According to PBEsol, MnTe (P63/mmc) (+2% biaxial strain in the (0001) plane, other dimensions held) has a computed band gap of 0.0 eV. Measurements on MnTe (P63/mmc) find a band gap of 1.3 eV (roughly, an indirect gap, at liquid-helium temperature, on a bulk sample).
According to M05, K2NaLaF6 (I4/m) (+0.75% biaxial strain in the (001) plane) has a computed band gap of 9.1 eV.
According to SCAN+rVV10, SrAg6Si2 (P4/mmm) has a computed band gap of 0.0 eV.
At the r2SCAN+D3(BJ) level, HfZr5C6 (P6/mmm) shows a computed band gap of 0.0 eV.
At the LAK level, PdNi2InSb (P3m1) shows a computed band gap of 0.0 eV.
At the PBEsol level, rutile-type MgH2 shows a computed band gap of 3.5 eV.
According to HSE06, Au3TaS3Te (R3m) has a computed band gap of 1.5 eV.
At the HSE06 level, Na2SnF6 (P-31m) shows a computed band gap of 7.6 eV.
According to PBEsol, Ca4FeNi2C5 (C2/m) (+3% biaxial strain in the (001) plane) (remark: not the ground state) has a computed band gap of 0.0 eV.
At the HSE06 level, Ba2FePbO6 (P4/mmm) shows a computed band gap of 0.0 eV.
According to r2SCAN, ordered GaP0.5As0.5 (R-3m) has a computed band gap of 0.7 eV. When GaP0.5As0.5 (alloy, F-43m) is measured, the band gap is 2.05 eV.
At the LDA level, HfFeBC (P4/nmm) (+3% biaxial strain in the (001) plane) (remark: not the ground state) shows a computed band gap of 0.0 eV.